{"formula": "ordered Ta0.6Nb0.4N", "sg": "Cm, #8", "xc": "DFT-PBEsol", "volume [Å³ per atom]": 11}
{"formula": "B4N3P", "sg": "P-6m2, #187", "xc": "SevenNet-l3i5+D3(BJ) (machine-learned potential)", "remark": "doubtful: it relaxed to a cell whose proportions differ from the given one's by over 8%; without LO-TO splitting", "highest zone-center phonon [cm⁻¹]": 1809}
{"formula": "HfSe2", "case": "two-dimensional structure, uniaxial strain of +0.8% in the sheet plane, transverse to the shortest primitive vector", "xc": "DFT (LDA)", "electron affinity [eV]": 5.2}
{"formula": "ordered AuCl0.5Br0.5", "sg": "P3m1, #156", "xc": "DFT-r2SCAN", "computed band gap [eV]": 0.3}
{"formula": "Zn2PdAl", "sg": "F-43m, #216", "xc": "DFT-r2SCAN", "density of states within about 0.2 eV of the Fermi level [states/eV per atom]": 0.188, "mean Fermi velocity [10⁵ m/s]": 13.52}
{"formula": "NaCsGeCl6", "sg": "F-43m, #216", "xc": "PET-MAD-S 1.6 (machine-learned potential)", "lowest optical phonon at the zone centre (negative if imaginary) [cm⁻¹]": 27.90}
{"formula": "Ge3Si5", "sg": "Pmm2", "case": "+2% biaxial strain in the (001) plane", "xc": "DFT-PBEsol", "volume [Å³ per atom]": 22}
{"formula": "BiGaPAs", "sg": "Pmm2, #25", "xc": "PET-MAD-S 1.6 (machine-learned potential)", "formation energy [eV per atom]": 0.1}
{"formula": "Ba2BiSbO6", "sg": "P4/mmm, #123", "xc": "DFT-r2SCAN", "density of states within about 0.2 eV of the Fermi level [states/eV per atom]": 0.136}
{"formula": "ordered Ge0.4Si0.6", "sg": "Cm, #8", "case": "-3% (010) biaxial strain, out-of-plane dimension fixed", "xc": "GFN1-xTB (tight binding)", "energy relative to the unstrained cell [meV/atom]": 26.30, "mean in-plane stress, positive in tension [GPa]": -6.582}
{"formula": "HfZr2TiO8", "sg": "Cmm2, #35", "xc": "PBE0", "computed smallest direct gap [eV]": 4.979}
{"formula": "ordered MoSe0.5Te1.5", "case": "two-dimensional structure, uniaxial Δa/a_0 = +1%, with a the shortest lattice vector", "xc": "DFT-HSE06", "remark": "doubtful", "ionization energy [eV]": 5.5}
{"formula": "Cs2PbGeI6", "sg": "Fm-3m, #225", "case": "(001) biaxial strain, ε = +3%", "xc": "DFT-PBEsol", "volume [Å³ per atom]": 46}
{"formula": "RbLuSe2", "sg": "R-3m, #166", "case": "-3% [0001] uniaxial strain", "xc": "DFT-PBE", "lowest optical phonon at the zone centre (negative if imaginary) [cm⁻¹]": 69.19}
{"formula": "ZrSeTe", "case": "two-dimensional structure", "xc": "DFT-PBEsol", "formation energy [eV per atom]": -1.0}
{"formula": "LiAgCl2", "sg": "R-3m, #166", "case": "uniaxial [0001] strain of -3%, laterally clamped", "xc": "r2SCAN+rVV10", "electron effective mass [electron masses]": 0.40}
{"formula": "GeZr3O8", "sg": "C222, #21", "case": "at the lattice parameters of HfZr3O8", "xc": "DFT-PBE", "lowest optical phonon at the zone centre (negative if imaginary) [cm⁻¹]": 115.1}
{"formula": "Zr2AlC MAX phase", "case": "(0001) biaxial strain, ε = -3%", "xc": "WC", "density of states within about 0.2 eV of the Fermi level [states/eV per atom]": 0.408}
{"formula": "Cd6Se5Te", "sg": "R3", "xc": "PET-OMAD-S (machine-learned potential)", "remark": "without LO-TO splitting", "highest zone-center phonon [cm⁻¹]": 188}
{"formula": "Pb3SnTi2O9", "sg": "Pmm2, #25", "xc": "DFT-HSE06", "remark": "doubtful: the step to a band edge, which was taken from another method's bands, may not hold here", "computed band gap [eV]": 3.5}
{"formula": "Al2InGaO6", "sg": "P-3m1", "xc": "MACE-MPA-0+D3(BJ) (machine-learned potential)", "volume [Å³ per atom]": 10}
{"formula": "ordered Cd0.5Hg0.5Te", "sg": "P3m1, #156", "case": "+1.2% [1-100] uniaxial strain", "xc": "Stillinger-Weber (force field)", "energy relative to the unstrained cell [meV/atom]": 0.721, "uniaxial stress, positive in tension [GPa]": 0.559}
{"formula": "Ag3In2Sn", "sg": "P4/mmm", "case": "+2.25% uniaxial strain along [100]", "xc": "DFT (LDA)", "computed band gap [eV]": 0.0}
{"formula": "cubic ZrN", "xc": "DFT-r2SCAN", "volume [Å³ per atom]": 12, "measured": "volume 11.99 Å³/atom (diffraction)"}